Compound; Space group; System; Functional; Remark; Result; experiment
TiAgSn intermetallic; P6_3/mmc; -; r²SCAN+SOC; -; electronic density of states near the Fermi level (within about 0.2 eV) 0.760 states/eV per atom; -
Hg5ZnS5Te; Cm; -; PET-OMat-S (machine-learned potential); -; ΔE_f -0.16 eV per atom; -
half-Heusler HfPtGe; -; -; rev-vdW-DF2; -; ΔE_f -0.96 eV per atom; -
rubidium iridium selenide (RbIrSe2); R3m; -; TM; -; electron effective mass m* 0.34 m_0; -
silver copper indium telluride (AgCuIn2Te4); I-4; pressurized to 3 GPa; r²SCAN+SOC; -; V/N 30.4 A^3/atom; -
LiScNiPb intermetallic; F-43m; -; DFT-PBEsol; -; bulk modulus 90 GPa; -
yttrium aluminum nitride (Y2AlN3); Immm; -; HISS; -; calculated band gap 2.19 eV; -
PdNi2Al intermetallic; P4/mmm; -0.5% [001] uniaxial strain; DFT-PBEsol; -; total magnetic moment per atom 0.16 Bohr magnetons per atom; -
AlTlBi2 intermetallic; I-42d; -; DFT (LDA); -; calculated band gap 0.00 eV; -
CaLa2Cd3; P4/mmm; on the lattice of CaLa2Zn3; DFT-r2SCAN; -; electronic density of states near the Fermi level (within about 0.2 eV) 0.869 states/eV per atom; -
Ir2PtNiAl2 intermetallic; P4mm; -; HSEsol; -; calculated band gap 0.00 eV; -
L12 PtPd3; Pm-3m; -2% biaxial strain in the (001) plane; DFT (LDA); without LO-TO splitting; highest-frequency Γ mode without LO–TO splitting 248 cm^-1; -
niobium rhodium bismuth antimonide (Nb2Rh2BiSb); P-4m2; -; PBEsol+SOC; -; calculated band gap 0.00 eV; -
NbWAsP; Imm2; -; PET-OMat-S (machine-learned potential); -; V/N 16.3 A^3/atom; -
trigonal BaSi2; P-3m1; at 2 GPa; DFT-PBEsol; -; bulk modulus 67 GPa; BaSi2 (Pnma) at ambient pressure: bulk modulus = 27.9 GPa
antiperovskite Ca3SnO; Pm-3m; +0.75% biaxial strain in the (111) plane; B1WC; -; "calculated E_g^dir 0.596 eV; E_strain 0.918 meV/atom; mean in-plane stress σ_∥ (positive = tensile) 1.122 GPa"; -